Computed values

compound & symmetry & system & experimental value & functional & result \\
\hline
RbLaO$_2$ & R$\bar{3}$m & - & a = 3.739, c = 19.64 Å (diffraction) & PBEsol & mass per unit volume 5.517 g/cm3; mean nearest-neighbour distance 2.576 Å; unit-cell parameter a 3.711 Å; c-axis length 19.41 Å; ⟨d⟩ from the Rb site to its 6 NNs 2.971 Å \\
NaCl (table salt) & - & -1.5% biaxial strain parallel to (001) & unstrained NaCl (rocksalt, Fm-3m): density 2.163 g/cm³ (single crystal) & PBEsol & mass per unit volume 2.278 g/cm3; mean nearest-neighbour distance 2.752 Å; minimum distance from Cl to its nearest neighbors 2.752 Å; d$_{max}$ from Cl to its first coordination shell 2.812 Å; ε$_{zz}$ (z normal to the (001) plane) 0.625 % \\